First-principles data

HSE06 run on ZnPbF6 (space group R-3) finished: theoretical band gap = 4.19 eV
AM05+SOC run on HfTiWPd (space group P4mm), same cell size and shape as HfTiNbPd finished: theoretical band gap = 0.00 eV
HSE06 run on MgCd2S3 (space group P-3m1) finished: theoretical band gap = 1.92 eV
HSE06 run on silver aluminum selenide (space group R-3m) finished: theoretical band gap = 1.04 eV; vs lab value: AgAlSe2 (I-42d): band gap 2.55 eV